First-principles data

BAl7P8 (space group R3m) by PBE+D3 -> formation energy -0.51 eV/atom
PbMg2Se3 (space group P-3m1) by PBE -> bulk modulus 56 GPa
BiMnSe3 (space group C2/m) by rev-vdW-DF2 -> volume 24.7 Å³/atom
pyrochlore Lu2Ge2O7 by PBE -> formation energy -2.65 eV/atom
Tl2As2SnS6 (space group P-3), -2.4% biaxial strain in the (0001) plane by PBE -> volume 26.4 Å³/atom; vs experimental value: unstrained Tl2As2SnS6 (P-3): volume = 25.17 Å³/atom (diffraction)
Ca2PI (space group R-3m), -1.2% uniaxial strain along [11-20] by PBE (remark: doubtful) -> mean electron effective mass 0.48 m_e
SnZr5N8 (space group F-43m) by PBEsol (remark: doubtful: it includes the strain energy of another functional's geometry) -> formation energy -1.37 eV/atom
CsBiF6 (space group R-3), +1% biaxial strain in the (0001) plane by PBE -> lattice constant a 8.330 Å, density 4.478 g/cm³, mean distance to the nearest neighbour 2.189 Å, shortest distance from F to its first shell of neighbours 2.041 Å, longest distance from F to its first shell of neighbours 2.041 Å, strain normal to the (0001) plane -0.351 %; vs experimental value: unstrained CsBiF6 (R-3): a = 7.93, c = 8.27 Å (powder)
CsNbO3 (space group R3m) by PBEsol (remark: doubtful: it includes the strain energy of another functional's geometry) -> energy relative to the Amm2 structure 29.21 meV/atom
thortveitite (Sc2Si2O7) by LDA -> hole mass (harmonic mean over directions) 3.162 m_e
Ni4SnAs10 (space group R3m) by PBE -> formation energy 0.02 eV/atom
GeP, ultrathin sheet, +0.75% biaxial strain in its plane by LDA -> mean distance to the nearest neighbour 2.329 Å, height between the outermost atoms 4.872 Å, shortest distance from Ge to its first shell of neighbours 2.321 Å, longest distance from Ge to its first shell of neighbours 2.438 Å